Relaxed structures from a DFT study of interstitial Mo in Ge (Fd-3m)

They can include metastable forms and reference structures, such as a clean host or a free molecule. Learned potentials proposed many of the starting structures, and made any amorphous part.

A periodic cell (Ge54Mo, charge +2), relaxed in HSE06:
55
Lattice="8.5147 -8.5147 0 8.5147 0 8.5147 0 -8.5147 8.5147" pbc="T T T"
Ge 7.78 -6.379 2.126
Ge 4.973 -3.572 2.125
Ge 2.108 -0.72 2.162
Ge 9.219 -10.649 3.592
Ge 6.382 -7.803 3.551
Ge 3.551 -4.971 3.551
Ge 7.794 -9.216 4.966
Ge 4.967 -6.387 4.953
Ge 10.583 -6.306 4.994
Ge 2.138 -3.559 4.966
Ge 7.808 -3.546 4.969
Ge 5.036 -0.774 4.983
Ge 9.226 -13.477 6.393
Ge 6.391 -10.646 6.392
Ge 12.055 -10.643 6.39
Ge 3.552 -7.801 6.375
Ge 9.225 -7.811 6.388
Ge 6.382 -4.97 6.373
Ge 13.478 -6.381 7.741
Ge 7.807 -12.063 7.786
Ge 4.963 -9.22 7.781
Ge 10.644 -9.223 7.783
Ge 2.135 -6.39 7.782
Ge 7.798 -6.384 7.778
Ge 4.969 -3.555 7.779
Ge 10.569 -3.471 7.979
Ge 7.871 -0.781 7.975
Ge 6.384 -13.483 9.183
Ge 12.039 -13.457 9.198
Ge 9.226 -10.642 9.196
Ge 6.411 -7.831 9.197
Ge 12.065 -7.803 9.184
Ge 9.263 -16.269 9.27
Ge 14.848 -10.687 9.271
Ge 3.599 -10.598 9.276
Ge 9.183 -5.02 9.268
Ge 4.964 -6.391 10.528
Ge 10.634 -12.051 10.609
Ge 7.818 -9.235 10.609
Ge 13.474 -9.202 10.64
Ge 10.667 -6.395 10.64
Ge 7.814 -3.544 10.669
Ge 12.083 -16.306 12.018
Ge 14.881 -13.509 12.024
Ge 9.215 -13.448 12.024
Ge 6.422 -10.656 12.024
Ge 12.031 -10.635 12.029
Ge 9.235 -7.839 12.028
Mo 13.481 -14.901 13.518
Ge 13.415 -12.005 13.504
Ge 10.644 -9.227 13.485
Ge 7.87 -6.46 13.51
Ge 15.051 -16.477 14.891
Ge 11.909 -13.321 14.897
Ge 9.223 -10.641 14.902

A periodic cell (Ge54Mo), relaxed in HSE06:
55
Lattice="8.5147 -8.5147 0 8.5147 0 8.5147 0 -8.5147 8.5147" pbc="T T T"
Ge 7.8 -6.372 2.133
Ge 4.982 -3.55 2.141
Ge 2.111 -0.73 2.121
Ge 9.22 -10.647 3.575
Ge 6.387 -7.807 3.555
Ge 3.545 -4.966 3.558
Ge 7.803 -9.222 4.977
Ge 4.967 -6.388 4.964
Ge 10.624 -6.321 4.95
Ge 2.13 -3.548 4.978
Ge 7.803 -3.547 4.959
Ge 5.018 -0.712 4.953
Ge 9.208 -13.493 6.381
Ge 6.373 -10.665 6.377
Ge 12.078 -10.62 6.375
Ge 3.546 -7.808 6.389
Ge 9.244 -7.788 6.373
Ge 6.386 -4.966 6.389
Ge 7.806 -12.062 7.785
Ge 4.971 -9.232 7.789
Ge 10.649 -9.216 7.779
Ge 2.121 -6.385 7.791
Ge 7.807 -6.394 7.789
Ge 4.959 -3.543 7.788
Ge 13.5 -6.392 7.854
Ge 10.61 -3.521 7.873
Ge 7.848 -0.764 7.868
Ge 9.231 -16.299 9.247
Ge 6.402 -13.462 9.226
Ge 12.052 -13.475 9.207
Ge 14.871 -10.658 9.249
Ge 3.577 -10.636 9.249
Ge 9.227 -10.636 9.201
Ge 6.39 -7.813 9.21
Ge 12.05 -7.815 9.224
Ge 9.212 -5 9.25
Ge 10.638 -12.056 10.61
Ge 7.809 -9.227 10.613
Ge 13.466 -9.221 10.649
Ge 4.96 -6.388 10.572
Ge 7.813 -3.541 10.638
Ge 10.645 -6.404 10.655
Ge 12.031 -16.334 12.01
Ge 9.225 -13.451 12.049
Ge 14.92 -13.471 12.015
Ge 12.037 -10.65 12.055
Ge 6.41 -10.629 12.059
Ge 9.214 -7.832 12.062
Mo 13.478 -14.892 13.42
Ge 13.433 -12.047 13.466
Ge 10.642 -9.228 13.477
Ge 7.819 -6.439 13.484
Ge 9.232 -10.657 14.897
Ge 14.959 -16.378 14.989
Ge 12.019 -13.428 14.976

A periodic cell (Ge54Mo, charge -1, net moment 1 μB), relaxed in HSE06:
55
Lattice="8.5147 -8.5147 0 8.5147 0 8.5147 0 -8.5147 8.5147" pbc="T T T"
Ge 7.806 -6.369 2.128
Ge 4.983 -3.543 2.133
Ge 2.122 -0.721 2.116
Ge 9.222 -10.649 3.561
Ge 6.393 -7.812 3.552
Ge 3.54 -4.961 3.552
Ge 10.637 -6.344 4.926
Ge 7.798 -3.547 4.948
Ge 5.006 -0.698 4.934
Ge 7.809 -9.226 4.98
Ge 4.965 -6.388 4.957
Ge 2.128 -3.545 4.983
Ge 9.202 -13.493 6.384
Ge 6.374 -10.668 6.38
Ge 12.084 -10.609 6.371
Ge 3.544 -7.81 6.391
Ge 9.254 -7.784 6.371
Ge 6.386 -4.966 6.389
Ge 7.805 -12.062 7.796
Ge 4.971 -9.238 7.788
Ge 10.665 -9.201 7.786
Ge 2.116 -6.384 7.789
Ge 7.808 -6.4 7.787
Ge 13.508 -6.359 7.822
Ge 4.954 -3.542 7.786
Ge 10.591 -3.529 7.849
Ge 7.833 -0.767 7.852
Ge 9.221 -16.307 9.241
Ge 6.393 -13.47 9.229
Ge 12.049 -13.479 9.206
Ge 3.563 -10.649 9.237
Ge 9.236 -10.629 9.197
Ge 6.387 -7.818 9.208
Ge 12.083 -7.788 9.213
Ge 14.874 -10.666 9.253
Ge 9.207 -4.999 9.252
Ge 10.642 -12.052 10.608
Ge 7.815 -9.224 10.61
Ge 13.464 -9.225 10.643
Ge 4.965 -6.384 10.579
Ge 10.645 -6.409 10.645
Ge 7.796 -3.562 10.652
Ge 12.045 -16.32 12.01
Ge 14.904 -13.497 12.032
Ge 9.232 -13.455 12.051
Ge 12.05 -10.658 12.064
Ge 6.404 -10.622 12.058
Ge 9.214 -7.823 12.068
Mo 13.495 -14.888 13.511
Ge 13.44 -12.059 13.482
Ge 10.644 -9.229 13.47
Ge 7.815 -6.442 13.496
Ge 9.221 -10.652 14.885
Ge 14.954 -16.383 15.015
Ge 12.001 -13.425 14.996

A periodic cell (Ge54Mo, charge -2), relaxed in HSE06 with forces of up to 0.10 eV/Å left:
55
Lattice="8.5147 -8.5147 0 8.5147 0 8.5147 0 -8.5147 8.5147" pbc="T T T"
Ge 7.794 -6.365 2.117
Ge 4.985 -3.548 2.124
Ge 2.144 -0.694 2.149
Ge 6.391 -7.821 3.544
Ge 3.531 -4.962 3.543
Ge 9.217 -10.652 3.553
Ge 4.961 -6.391 4.947
Ge 10.652 -6.328 4.907
Ge 7.797 -3.548 4.936
Ge 5.022 -0.673 4.915
Ge 7.807 -9.228 4.978
Ge 2.128 -3.545 4.979
Ge 12.096 -10.595 6.347
Ge 9.195 -13.498 6.377
Ge 6.367 -10.675 6.375
Ge 3.539 -7.812 6.387
Ge 9.265 -7.776 6.351
Ge 6.385 -4.967 6.38
Ge 7.805 -12.061 7.8
Ge 4.968 -9.247 7.783
Ge 10.688 -9.179 7.778
Ge 2.104 -6.385 7.785
Ge 7.82 -6.398 7.778
Ge 13.546 -6.331 7.76
Ge 4.954 -3.53 7.775
Ge 10.564 -3.508 7.856
Ge 7.855 -0.803 7.859
Ge 6.378 -13.478 9.214
Ge 12.032 -13.463 9.186
Ge 3.553 -10.644 9.249
Ge 9.248 -10.615 9.179
Ge 6.4 -7.833 9.189
Ge 12.129 -7.748 9.175
Ge 9.22 -16.314 9.25
Ge 14.88 -10.682 9.271
Ge 9.196 -4.994 9.268
Ge 4.979 -6.369 10.548
Ge 10.637 -12.041 10.599
Ge 7.823 -9.227 10.602
Ge 13.456 -9.224 10.627
Ge 10.651 -6.42 10.626
Ge 7.763 -3.599 10.694
Ge 12.095 -16.269 12.022
Ge 9.22 -13.457 12.037
Ge 6.401 -10.629 12.047
Ge 14.854 -13.542 12.076
Ge 12.063 -10.664 12.066
Ge 9.212 -7.811 12.067
Ge 13.411 -12.082 13.517
Ge 10.643 -9.231 13.459
Ge 7.797 -6.469 13.529
Mo 13.511 -14.878 13.681
Ge 9.222 -10.656 14.871
Ge 11.931 -13.418 15.036
Ge 14.974 -16.453 15.054

A periodic cell (Ge54Mo, charge +3, net moment 1 μB), relaxed in HSE06:
55
Lattice="8.5147 -8.5147 0 8.5147 0 8.5147 0 -8.5147 8.5147" pbc="T T T"
Ge 7.785 -6.389 2.132
Ge 4.962 -3.566 2.132
Ge 2.081 -0.753 2.125
Ge 9.218 -10.65 3.598
Ge 6.383 -7.803 3.553
Ge 3.55 -4.97 3.553
Ge 4.967 -6.387 4.948
Ge 7.794 -9.213 4.964
Ge 10.589 -6.353 4.997
Ge 2.142 -3.558 4.965
Ge 7.793 -3.559 4.964
Ge 4.996 -0.763 4.991
Ge 9.232 -13.459 6.409
Ge 6.41 -10.639 6.409
Ge 12.041 -10.644 6.406
Ge 3.558 -7.796 6.37
Ge 9.221 -7.827 6.407
Ge 6.376 -4.977 6.369
Ge 7.814 -12.055 7.807
Ge 4.961 -9.215 7.777
Ge 10.633 -9.234 7.807
Ge 2.141 -6.393 7.778
Ge 7.793 -6.382 7.776
Ge 13.48 -6.388 7.809
Ge 4.971 -3.557 7.774
Ge 10.556 -3.47 7.943
Ge 7.883 -0.798 7.943
Ge 9.251 -16.268 9.244
Ge 6.398 -13.469 9.207
Ge 12.034 -13.452 9.195
Ge 3.599 -10.615 9.246
Ge 9.224 -10.644 9.229
Ge 6.415 -7.835 9.195
Ge 12.049 -7.819 9.207
Ge 9.192 -5.023 9.249
Ge 14.845 -10.678 9.251
Ge 4.964 -6.39 10.52
Ge 10.639 -12.058 10.626
Ge 7.811 -9.229 10.626
Ge 13.485 -9.205 10.645
Ge 10.664 -6.385 10.646
Ge 7.836 -3.522 10.642
Ge 12.069 -16.316 11.974
Ge 9.22 -13.462 12.031
Ge 14.886 -13.493 12.002
Ge 6.407 -10.648 12.03
Ge 12.039 -10.634 12.029
Ge 9.232 -7.827 12.031
Mo 13.48 -14.902 13.518
Ge 13.448 -11.992 13.507
Ge 10.654 -9.214 13.48
Ge 7.876 -6.424 13.514
Ge 15.022 -16.428 14.911
Ge 11.962 -13.352 14.91
Ge 9.224 -10.644 14.855

A periodic cell (Ge54Mo, charge +2, net moment 2 μB), relaxed in HSE06:
55
Lattice="8.5147 -8.5147 0 8.5147 0 8.5147 0 -8.5147 8.5147" pbc="T T T"
Ge 7.794 -6.383 2.136
Ge 4.968 -3.558 2.136
Ge 2.072 -0.764 2.099
Ge 9.216 -10.652 3.595
Ge 6.384 -7.802 3.556
Ge 3.55 -4.97 3.556
Ge 7.797 -9.214 4.966
Ge 4.966 -6.386 4.955
Ge 10.621 -6.36 4.982
Ge 2.14 -3.556 4.967
Ge 7.799 -3.555 4.961
Ge 4.991 -0.733 4.976
Ge 9.224 -13.467 6.403
Ge 6.403 -10.646 6.404
Ge 12.051 -10.633 6.398
Ge 3.552 -7.802 6.376
Ge 9.232 -7.817 6.397
Ge 6.381 -4.972 6.376
Ge 7.813 -12.056 7.807
Ge 4.961 -9.223 7.781
Ge 10.638 -9.229 7.805
Ge 2.132 -6.393 7.781
Ge 7.801 -6.384 7.777
Ge 13.482 -6.384 7.83
Ge 4.968 -3.551 7.776
Ge 10.569 -3.487 7.894
Ge 7.865 -0.784 7.896
Ge 9.233 -16.28 9.239
Ge 6.403 -13.463 9.226
Ge 12.039 -13.459 9.198
Ge 14.854 -10.664 9.246
Ge 3.587 -10.634 9.239
Ge 9.226 -10.642 9.229
Ge 6.409 -7.83 9.197
Ge 12.049 -7.821 9.224
Ge 9.207 -5.013 9.244
Ge 4.962 -6.392 10.536
Ge 10.64 -12.059 10.625
Ge 7.81 -9.227 10.625
Ge 10.656 -6.391 10.65
Ge 7.838 -3.519 10.623
Ge 13.479 -9.213 10.65
Ge 12.039 -16.344 11.959
Ge 9.229 -13.463 12.046
Ge 14.91 -13.469 11.997
Ge 6.406 -10.64 12.045
Ge 12.04 -10.642 12.044
Ge 9.225 -7.827 12.045
Mo 13.481 -14.903 13.47
Ge 13.455 -12.014 13.496
Ge 10.647 -9.22 13.479
Ge 7.851 -6.418 13.502
Ge 9.221 -10.645 14.874
Ge 14.994 -16.395 14.965
Ge 11.996 -13.38 14.964

A periodic cell (Ge54Mo, net moment 2 μB), relaxed in HSE06:
55
Lattice="8.5147 -8.5147 0 8.5147 0 8.5147 0 -8.5147 8.5147" pbc="T T T"
Ge 7.789 -6.367 2.122
Ge 4.983 -3.56 2.125
Ge 2.135 -0.7 2.166
Ge 6.388 -7.809 3.548
Ge 3.544 -4.966 3.548
Ge 9.22 -10.648 3.572
Ge 7.8 -9.222 4.972
Ge 4.966 -6.388 4.952
Ge 10.612 -6.306 4.973
Ge 2.132 -3.553 4.972
Ge 7.812 -3.537 4.956
Ge 5.039 -0.731 4.972
Ge 9.205 -13.492 6.377
Ge 6.376 -10.662 6.379
Ge 12.073 -10.622 6.373
Ge 3.543 -7.81 6.375
Ge 9.244 -7.796 6.373
Ge 6.389 -4.964 6.374
Ge 13.49 -6.383 7.729
Ge 7.794 -12.074 7.787
Ge 4.966 -9.232 7.778
Ge 10.659 -9.208 7.783
Ge 2.119 -6.387 7.776
Ge 7.812 -6.389 7.774
Ge 4.964 -3.54 7.773
Ge 10.58 -3.485 7.932
Ge 7.87 -0.781 7.934
Ge 6.367 -13.496 9.192
Ge 12.041 -13.462 9.178
Ge 9.227 -10.64 9.183
Ge 6.404 -7.824 9.181
Ge 12.088 -7.786 9.19
Ge 9.254 -16.285 9.272
Ge 14.864 -10.682 9.273
Ge 3.582 -10.609 9.275
Ge 9.193 -5.006 9.269
Ge 4.968 -6.382 10.518
Ge 10.635 -12.054 10.598
Ge 7.814 -9.231 10.599
Ge 13.463 -9.215 10.639
Ge 10.658 -6.408 10.637
Ge 7.792 -3.569 10.679
Ge 12.093 -16.279 12.028
Ge 9.221 -13.45 12.038
Ge 14.862 -13.522 12.037
Ge 6.414 -10.639 12.041
Ge 12.035 -10.649 12.045
Ge 9.223 -7.833 12.044
Ge 13.417 -12.038 13.491
Ge 10.633 -9.236 13.473
Ge 7.831 -6.461 13.496
Mo 13.482 -14.902 13.593
Ge 9.225 -10.647 14.919
Ge 15.045 -16.469 14.973
Ge 11.92 -13.337 14.968

A periodic cell (Ge54Mo, charge -1, net moment 3 μB), relaxed in HSE06:
55
Lattice="8.5147 -8.5147 0 8.5147 0 8.5147 0 -8.5147 8.5147" pbc="T T T"
Ge 7.788 -6.365 2.122
Ge 4.99 -3.561 2.115
Ge 2.11 -0.707 2.149
Ge 6.387 -7.816 3.549
Ge 3.551 -4.964 3.547
Ge 9.213 -10.649 3.579
Ge 5.02 -0.749 4.925
Ge 7.792 -9.227 4.99
Ge 4.972 -6.387 4.957
Ge 10.649 -6.318 4.966
Ge 2.141 -3.548 4.978
Ge 7.822 -3.544 4.961
Ge 9.228 -13.494 6.386
Ge 6.353 -10.685 6.375
Ge 12.087 -10.623 6.377
Ge 3.55 -7.811 6.387
Ge 9.248 -7.782 6.367
Ge 6.393 -4.962 6.386
Ge 13.447 -6.337 7.694
Ge 7.795 -12.079 7.784
Ge 4.974 -9.235 7.787
Ge 10.664 -9.203 7.777
Ge 2.135 -6.384 7.796
Ge 7.811 -6.395 7.786
Ge 4.962 -3.546 7.791
Ge 10.535 -3.442 7.934
Ge 7.807 -0.72 7.874
Ge 6.359 -13.506 9.183
Ge 12.068 -13.482 9.218
Ge 9.24 -10.65 9.182
Ge 6.406 -7.829 9.206
Ge 12.099 -7.773 9.177
Ge 9.231 -16.29 9.255
Ge 14.867 -10.656 9.263
Ge 3.573 -10.608 9.278
Ge 9.183 -4.991 9.275
Ge 10.644 -12.064 10.614
Ge 7.831 -9.24 10.606
Ge 13.448 -9.219 10.642
Ge 4.986 -6.399 10.573
Ge 10.67 -6.4 10.62
Ge 7.781 -3.551 10.672
Ge 12.088 -16.345 12.022
Ge 6.424 -10.654 12.042
Ge 9.271 -7.85 12.036
Ge 9.232 -13.467 12.06
Ge 14.932 -13.544 12.06
Ge 12.061 -10.683 12.073
Ge 7.893 -6.439 13.446
Ge 13.411 -12.106 13.506
Ge 10.661 -9.253 13.476
Mo 13.416 -14.859 13.57
Ge 15.017 -16.413 14.893
Ge 9.191 -10.607 14.914
Ge 11.854 -13.319 15.026

A periodic cell (Ge54Mo, charge +1, net moment 3 μB), relaxed in HSE06:
55
Lattice="8.5147 -8.5147 0 8.5147 0 8.5147 0 -8.5147 8.5147" pbc="T T T"
Ge 7.799 -6.376 2.133
Ge 4.973 -3.548 2.135
Ge 2.098 -0.736 2.126
Ge 9.215 -10.652 3.58
Ge 6.39 -7.808 3.551
Ge 3.545 -4.963 3.551
Ge 4.966 -6.387 4.946
Ge 7.801 -3.548 4.95
Ge 7.802 -9.219 4.97
Ge 10.643 -6.354 4.98
Ge 2.136 -3.549 4.97
Ge 4.996 -0.703 4.98
Ge 9.211 -13.473 6.389
Ge 6.394 -10.66 6.39
Ge 12.061 -10.619 6.386
Ge 3.548 -7.807 6.368
Ge 9.245 -7.808 6.385
Ge 6.384 -4.968 6.368
Ge 7.801 -12.068 7.806
Ge 4.962 -9.234 7.767
Ge 10.648 -9.218 7.803
Ge 2.12 -6.392 7.766
Ge 7.812 -6.385 7.764
Ge 13.484 -6.386 7.811
Ge 4.968 -3.54 7.764
Ge 10.561 -3.484 7.911
Ge 7.871 -0.796 7.911
Ge 9.241 -16.284 9.248
Ge 6.383 -13.479 9.225
Ge 12.036 -13.46 9.165
Ge 3.581 -10.622 9.249
Ge 9.226 -10.643 9.211
Ge 6.409 -7.832 9.165
Ge 12.066 -7.807 9.223
Ge 14.86 -10.678 9.26
Ge 9.195 -5.011 9.259
Ge 4.969 -6.385 10.49
Ge 10.64 -12.064 10.608
Ge 7.807 -9.226 10.608
Ge 13.474 -9.219 10.649
Ge 10.655 -6.397 10.646
Ge 7.806 -3.552 10.659
Ge 12.08 -16.3 11.958
Ge 9.236 -13.467 12.049
Ge 14.864 -13.521 12.01
Ge 12.039 -10.65 12.042
Ge 6.4 -10.625 12.049
Ge 9.223 -7.828 12.042
Ge 13.444 -12.028 13.491
Ge 10.642 -9.229 13.47
Ge 7.843 -6.429 13.495
Mo 13.479 -14.904 13.609
Ge 9.221 -10.649 14.884
Ge 15.037 -16.416 15.001
Ge 11.97 -13.344 14.997

A periodic cell (Ge54Mo, charge +1, net moment 1 μB), relaxed in HSE06 with forces of up to 0.11 eV/Å left:
55
Lattice="8.5147 -8.5147 0 8.5147 0 8.5147 0 -8.5147 8.5147" pbc="T T T"
Ge 7.789 -6.375 2.13
Ge 4.977 -3.563 2.13
Ge 2.105 -0.73 2.123
Ge 9.221 -10.647 3.58
Ge 6.383 -7.803 3.554
Ge 3.549 -4.97 3.554
Ge 7.798 -9.22 4.968
Ge 4.966 -6.387 4.961
Ge 10.599 -6.336 4.968
Ge 2.134 -3.554 4.969
Ge 7.806 -3.546 4.969
Ge 5.01 -0.752 4.963
Ge 9.217 -13.477 6.393
Ge 6.39 -10.652 6.394
Ge 12.06 -10.637 6.392
Ge 3.549 -7.804 6.386
Ge 9.229 -7.808 6.39
Ge 6.384 -4.97 6.385
Ge 7.81 -12.058 7.8
Ge 4.966 -9.226 7.788
Ge 10.645 -9.221 7.795
Ge 2.127 -6.387 7.788
Ge 7.802 -6.389 7.788
Ge 13.485 -6.384 7.775
Ge 4.965 -3.551 7.788
Ge 10.591 -3.497 7.907
Ge 7.854 -0.765 7.906
Ge 6.39 -13.477 9.204
Ge 12.047 -13.47 9.209
Ge 9.229 -10.638 9.217
Ge 6.397 -7.821 9.21
Ge 12.063 -7.806 9.206
Ge 9.239 -16.284 9.253
Ge 14.861 -10.664 9.254
Ge 3.585 -10.627 9.256
Ge 9.206 -5.007 9.252
Ge 10.64 -12.058 10.617
Ge 7.81 -9.228 10.617
Ge 13.471 -9.212 10.645
Ge 4.964 -6.388 10.567
Ge 10.656 -6.398 10.644
Ge 7.822 -3.534 10.633
Ge 12.045 -16.335 12.02
Ge 9.22 -13.45 12.043
Ge 14.916 -13.469 12.023
Ge 6.416 -10.646 12.044
Ge 12.032 -10.64 12.046
Ge 9.229 -7.837 12.046
Mo 13.484 -14.899 13.461
Ge 13.444 -12.021 13.48
Ge 10.641 -9.228 13.486
Ge 7.849 -6.432 13.486
Ge 15.003 -16.426 14.927
Ge 11.962 -13.374 14.926
Ge 9.224 -10.645 14.906

A periodic cell (Ge54Mo, charge +2), relaxed in DD-RSH-CAM:
55
Lattice="8.5147 -8.5147 0 8.5147 0 8.5147 0 -8.5147 8.5147" pbc="T T T"
Ge 7.779 -6.377 2.126
Ge 4.974 -3.573 2.125
Ge 2.107 -0.721 2.165
Ge 6.383 -7.804 3.55
Ge 3.55 -4.971 3.55
Ge 9.219 -10.649 3.593
Ge 7.793 -9.215 4.969
Ge 4.967 -6.387 4.952
Ge 10.588 -6.311 4.991
Ge 2.139 -3.56 4.968
Ge 7.809 -3.546 4.967
Ge 5.032 -0.769 4.981
Ge 9.223 -13.477 6.393
Ge 6.391 -10.649 6.391
Ge 12.055 -10.64 6.388
Ge 3.552 -7.801 6.374
Ge 9.228 -7.811 6.387
Ge 6.382 -4.97 6.371
Ge 13.478 -6.381 7.74
Ge 7.807 -12.062 7.789
Ge 4.965 -9.219 7.779
Ge 10.644 -9.223 7.786
Ge 2.136 -6.388 7.78
Ge 7.797 -6.386 7.776
Ge 4.967 -3.555 7.776
Ge 10.571 -3.471 7.984
Ge 7.87 -0.78 7.98
Ge 6.382 -13.485 9.179
Ge 12.04 -13.458 9.199
Ge 9.227 -10.641 9.198
Ge 6.41 -7.83 9.197
Ge 12.068 -7.801 9.18
Ge 9.265 -16.266 9.269
Ge 14.845 -10.69 9.271
Ge 3.601 -10.595 9.276
Ge 9.181 -5.023 9.268
Ge 4.964 -6.39 10.532
Ge 10.635 -12.051 10.609
Ge 7.817 -9.234 10.61
Ge 13.472 -9.201 10.639
Ge 10.668 -6.396 10.639
Ge 7.815 -3.543 10.671
Ge 12.081 -16.307 12.018
Ge 9.217 -13.451 12.024
Ge 14.883 -13.508 12.023
Ge 6.42 -10.654 12.023
Ge 12.034 -10.637 12.029
Ge 9.234 -7.836 12.028
Mo 13.481 -14.901 13.518
Ge 13.42 -12.01 13.501
Ge 10.643 -9.227 13.484
Ge 7.865 -6.456 13.508
Ge 15.049 -16.474 14.896
Ge 11.912 -13.323 14.902
Ge 9.223 -10.641 14.903

A periodic cell (Ge54Mo), relaxed in DD-RSH-CAM:
55
Lattice="8.5147 -8.5147 0 8.5147 0 8.5147 0 -8.5147 8.5147" pbc="T T T"
Ge 7.799 -6.372 2.133
Ge 4.982 -3.551 2.142
Ge 2.109 -0.731 2.12
Ge 9.219 -10.648 3.576
Ge 6.387 -7.807 3.556
Ge 3.545 -4.967 3.559
Ge 7.803 -9.222 4.978
Ge 4.967 -6.388 4.964
Ge 10.629 -6.32 4.951
Ge 2.13 -3.548 4.978
Ge 7.802 -3.548 4.958
Ge 5.017 -0.707 4.953
Ge 9.206 -13.493 6.38
Ge 6.373 -10.666 6.375
Ge 12.078 -10.618 6.373
Ge 3.546 -7.808 6.389
Ge 9.246 -7.787 6.371
Ge 6.386 -4.967 6.389
Ge 7.806 -12.062 7.785
Ge 4.972 -9.232 7.787
Ge 10.649 -9.216 7.778
Ge 2.122 -6.384 7.789
Ge 7.808 -6.395 7.787
Ge 4.958 -3.543 7.786
Ge 13.5 -6.392 7.853
Ge 10.608 -3.519 7.876
Ge 7.85 -0.767 7.87
Ge 9.231 -16.296 9.247
Ge 6.402 -13.461 9.226
Ge 12.052 -13.475 9.209
Ge 14.868 -10.659 9.249
Ge 3.58 -10.635 9.25
Ge 9.228 -10.636 9.2
Ge 6.389 -7.813 9.212
Ge 12.05 -7.815 9.224
Ge 9.21 -5.002 9.25
Ge 10.638 -12.055 10.608
Ge 7.809 -9.228 10.611
Ge 13.465 -9.22 10.649
Ge 4.96 -6.388 10.577
Ge 7.814 -3.54 10.637
Ge 10.645 -6.404 10.655
Ge 12.028 -16.336 12.01
Ge 9.227 -13.451 12.048
Ge 14.922 -13.469 12.015
Ge 12.037 -10.652 12.054
Ge 6.41 -10.628 12.059
Ge 9.212 -7.832 12.061
Mo 13.479 -14.893 13.425
Ge 13.434 -12.052 13.466
Ge 10.643 -9.227 13.476
Ge 7.815 -6.439 13.484
Ge 9.232 -10.657 14.894
Ge 14.96 -16.38 14.992
Ge 12.019 -13.427 14.981

A periodic cell (Ge54Mo, charge -1, net moment 1 μB), relaxed in DD-RSH-CAM:
55
Lattice="8.5147 -8.5147 0 8.5147 0 8.5147 0 -8.5147 8.5147" pbc="T T T"
Ge 7.806 -6.37 2.129
Ge 4.982 -3.543 2.134
Ge 2.12 -0.723 2.113
Ge 9.222 -10.649 3.561
Ge 6.393 -7.812 3.553
Ge 3.54 -4.96 3.554
Ge 10.642 -6.343 4.927
Ge 7.797 -3.548 4.948
Ge 5.005 -0.693 4.935
Ge 7.809 -9.227 4.98
Ge 4.965 -6.388 4.958
Ge 2.128 -3.544 4.983
Ge 9.2 -13.493 6.383
Ge 6.374 -10.671 6.379
Ge 12.084 -10.606 6.369
Ge 3.544 -7.81 6.391
Ge 9.256 -7.784 6.37
Ge 6.385 -4.967 6.389
Ge 7.805 -12.061 7.798
Ge 4.971 -9.238 7.786
Ge 10.666 -9.199 7.787
Ge 2.116 -6.384 7.788
Ge 7.808 -6.401 7.786
Ge 13.507 -6.358 7.822
Ge 4.953 -3.541 7.784
Ge 10.587 -3.527 7.853
Ge 7.834 -0.771 7.855
Ge 9.221 -16.305 9.24
Ge 6.393 -13.47 9.231
Ge 12.05 -13.479 9.205
Ge 3.565 -10.649 9.236
Ge 9.238 -10.628 9.196
Ge 6.386 -7.817 9.207
Ge 12.084 -7.786 9.214
Ge 14.871 -10.667 9.254
Ge 9.205 -5.001 9.253
Ge 10.643 -12.051 10.606
Ge 7.815 -9.224 10.608
Ge 13.464 -9.224 10.643
Ge 4.966 -6.384 10.581
Ge 10.645 -6.408 10.646
Ge 7.798 -3.56 10.651
Ge 12.043 -16.323 12.006
Ge 14.907 -13.495 12.03
Ge 9.235 -13.455 12.051
Ge 12.052 -10.661 12.064
Ge 6.403 -10.62 12.057
Ge 9.211 -7.821 12.067
Mo 13.493 -14.89 13.511
Ge 13.44 -12.066 13.483
Ge 10.645 -9.229 13.468
Ge 7.809 -6.442 13.498
Ge 9.221 -10.652 14.883
Ge 14.953 -16.385 15.02
Ge 11.999 -13.424 15.001

A periodic cell (Ge54Mo, charge -2), relaxed in DD-RSH-CAM:
55
Lattice="8.5147 -8.5147 0 8.5147 0 8.5147 0 -8.5147 8.5147" pbc="T T T"
Ge 7.793 -6.367 2.118
Ge 4.982 -3.548 2.126
Ge 2.143 -0.695 2.148
Ge 6.39 -7.821 3.546
Ge 3.53 -4.963 3.546
Ge 9.218 -10.652 3.552
Ge 4.961 -6.391 4.948
Ge 10.657 -6.33 4.91
Ge 7.796 -3.549 4.937
Ge 5.02 -0.669 4.917
Ge 7.807 -9.229 4.979
Ge 2.126 -3.544 4.98
Ge 12.094 -10.592 6.346
Ge 9.192 -13.496 6.376
Ge 6.368 -10.678 6.374
Ge 3.539 -7.812 6.388
Ge 9.268 -7.777 6.35
Ge 6.384 -4.968 6.381
Ge 7.805 -12.061 7.803
Ge 4.967 -9.248 7.782
Ge 10.691 -9.177 7.78
Ge 2.103 -6.385 7.784
Ge 7.822 -6.398 7.776
Ge 13.544 -6.333 7.756
Ge 4.954 -3.528 7.773
Ge 10.56 -3.506 7.861
Ge 7.857 -0.807 7.864
Ge 6.377 -13.479 9.215
Ge 12.032 -13.462 9.183
Ge 9.25 -10.613 9.178
Ge 6.401 -7.833 9.187
Ge 12.13 -7.747 9.176
Ge 9.22 -16.313 9.251
Ge 14.879 -10.684 9.274
Ge 3.554 -10.643 9.25
Ge 9.194 -4.995 9.27
Ge 4.98 -6.367 10.544
Ge 10.638 -12.041 10.598
Ge 7.824 -9.226 10.601
Ge 13.457 -9.223 10.626
Ge 10.652 -6.419 10.624
Ge 7.765 -3.598 10.694
Ge 12.094 -16.27 12.014
Ge 9.224 -13.457 12.037
Ge 6.4 -10.626 12.047
Ge 14.857 -13.54 12.072
Ge 12.066 -10.666 12.065
Ge 9.21 -7.807 12.066
Ge 13.412 -12.089 13.518
Ge 10.644 -9.23 13.457
Ge 7.79 -6.468 13.53
Mo 13.509 -14.88 13.675
Ge 9.223 -10.655 14.869
Ge 11.93 -13.418 15.042
Ge 14.974 -16.455 15.059
